Simulation summary

optB88-vdW gives a sheet of HfZrSnSe6 (hafnium zirconium tin selenide) in P312 (2L) (remark: doubtful: so small a gap may close between the k-points) a calculated band gap of 0.03 eV.

HSE06@PBE gives ordered W0.75Mo0.25Se1.5Te0.5 in Pm a calculated band gap of 1.21 eV.

PBE predicts that tetragonal BaTiO3 in P4mm has a calculated band gap of 1.77 eV. In the lab, BaTiO3 (P4mm) shows a band gap of 3.3 eV (tetragonal).

LDA gives ordered Sb2Se1.5Te1.5 in Pm a calculated band gap of 0.21 eV. Experiment gives Sb2Se1.5Te1.5 (alloy) an optical gap of 0.09 eV (optical properties).

GW (G₀W₀@PBE) gives ordered BaZr0.5Ti0.5O3 in Fm-3m a calculated band gap of 3.73 eV. Measurements on BaZr0.5Ti0.5O3 (alloy, Pm-3m) find a band gap of 3.3 eV (diffuse reflectance).

LDA predicts that a (11-20)-oriented surface of RbLaF4 (rubidium lanthanum fluoride) in R-3m (8.3 Å thin film) has a calculated band gap of 5.95 eV.

r²SCAN gives the (11-20) surface of CuPt-ordered GaAlAs2 in R3m (12.2 Å film) a calculated band gap of 1.28 eV.

HSE03 gives LuScSi2O7 in C2 a calculated band gap of 6.46 eV.

PBEsol predicts that scheelite-type ThGeO4(001) (14.3 Å thin film) has a calculated band gap of 3.76 eV.

PBE predicts that ordered Sc0.5In0.5N(110) in P4/mmm (9.2 Å thin film) (remark: doubtful: the gap is so narrow that the bands may be crossed or inverted) has a calculated band gap of 0.02 eV.

PBE0@PBE predicts that CsCl-type CsI(110) (9.6 Å thin film) has a calculated band gap of 5.05 eV. Measurements on bulk CsI (Pm-3m) find a band gap of 6.2 eV.

r²SCAN gives Cs2PbCdBr5Cl in Pmmm a calculated band gap of 1.16 eV.

PBE+D3(BJ) gives demicheleite-(Cl) (BiSCl) in Pnma a calculated band gap of 1.77 eV. Experiment gives BiSCl (Pnma) a band gap of 1.89 eV (experimental value quoted from Springer Materials).

HSE06 predicts that sphalerite ZnTe(110) (10.9 Å thin film) has a calculated band gap of 2.50 eV. Experiment gives bulk ZnTe (cubic, F-43m) a band gap of 2.28 eV (300 K, direct).

r²SCAN predicts that HfCoNiSi2 (hafnium cobalt nickel silicide) in C2/m has a calculated band gap of 0.00 eV.

PBE0@PBE gives MgPbSSe(11-20) in R3m (8.1 Å thin film) a calculated band gap of 3.33 eV.

LDA predicts that ordered Ta0.5Nb0.5P in P-6m2 has a calculated band gap of 0.00 eV.

PBEsol gives a (100)-oriented surface of Ca2Pd2Ge (calcium palladium germanide) in Fdd2 (4.9 Å thin film) a calculated band gap of 0.00 eV.

PBEsol predicts that LiGaS2 (lithium gallium sulfide) in P3m1 has a calculated band gap of 0.54 eV. Experimentally, LiGaS2 (orthorhombic Pna21) has a band gap of 4.15 eV (single crystal, optical absorption).

PBE+D3(BJ) gives a sheet of HfPtSe4 (hafnium platinum selenide) in C2/m (1 ML) a calculated band gap of 0.62 eV.

PBEsol predicts that a (001)-oriented surface of HfTe2 (hafnium telluride) in Fd-3m (8.4 Å thin film) has a calculated band gap of 0.00 eV.

HSEsol gives Mg3SeTe2 in C2/m a calculated band gap of 1.15 eV.

PBEsol gives L10 PdAu in P4/mmm a calculated band gap of 0.00 eV.

r²SCAN+SOC predicts that Hf2ZrTiO8 in I-4 has a calculated band gap of 3.89 eV.

LDA gives a (10-10)-oriented surface of CuO (copper oxide) in P6_3mc (8.1 Å thin film) a calculated band gap of 0.00 eV.

HSE06@PBE gives a sheet of MgSn3O4 in I4mm (1 layer) a calculated band gap of 3.46 eV.

LDA predicts that a sheet of orthorhombic SnSe in Pnma (1 ML) has a calculated band gap of 0.83 eV. Experiment gives SnSe (alpha phase monolayer, staggered black-phosphorus type, Pnma) a band gap of 2.12 eV (monolayer, film, 4.2 K, scanning tunneling spectroscopy).

PBE gives the (110) surface of rock-salt BaS in Fm-3m (11.2 Å film) a calculated band gap of 1.71 eV. As measured, bulk BaS (rock salt, Fm-3m) has a band gap of 3.8 eV.

HSEsol predicts that a (11-20)-oriented surface of InAl2P3 (indium aluminum phosphide) in P3m1 (4.0 Å thin film) has a calculated band gap of 2.85 eV.

PBE0@PBE gives a (001)-oriented surface of AlTaO4 (aluminum tantalum oxide) in C2/m (12.4 Å thin film) a calculated band gap of 6.45 eV.

HSE06 gives a (001)-oriented surface of RbBiO2 (rubidium bismuth oxide) in C2/c (7.6 Å thin film) a calculated band gap of 3.09 eV.

MS2 gives the (110) surface of rock-salt SnTe in Fm-3m (6.8 Å film) a calculated band gap of 0.00 eV. In experiments on bulk SnTe (rock salt, Fm-3m), the band gap is 0.18 eV.